Computed values

## ordered Si0.5Sn0.125Ge0.375 (space group P2_1/m, #11)
PET-MAD-S 1.6 (machine-learned potential) results
formation energy per atom: 0.1 eV per atom

## Ag3Al4 (space group C2/m, #12), (100) facet, 5.7 Å film
MACE-MPA-0 (machine-learned potential) results
γ_surf: 0.8 J m⁻²

## rutile VO2, (100) facet, 11.3 Å film
LDA results
work function φ: 6.0 eV
expt.: VO2 (P21/c): work function = 4.81 eV

## YNi2Si2 (space group I4/mmm, #139), (100) facet, 7.8 Å film
PBE results
computed band-gap energy: 0.0 eV

## zinc-blende AlP, neutral Al self-interstitial (Al(i)), 32-atom cell
HSE06 results
computed widest gap in the density of states around EF: 1.947 eV
computed E_gap (HOMO-LUMO): 0.000 eV
expt.: undoped AlP (F-43m): band gap = 2.45 eV (300 K, indirect absorption edge)

## W5Mo2 (space group Fmmm), (100) surface, 4.7 Å film
PBEsol results
DOS near EF (about ±0.2 eV): 0.945 states/eV per atom

## TaSiC2 (space group P3m1, #156), (11-20) facet, 4.8 Å film
LDA results
remark: doubtful: it includes the strain energy of another functional's geometry
γ_surf: 2.4 J m⁻²

## 4H-SnSe2 (space group P6_3mc, #186), atomically thin sheet, 1 layer
HSE06 results
conduction band minimum below the vacuum level: 5.1 eV
expt.: SnSe2 (P-3m1): electron affinity = 5.18 eV (n-type)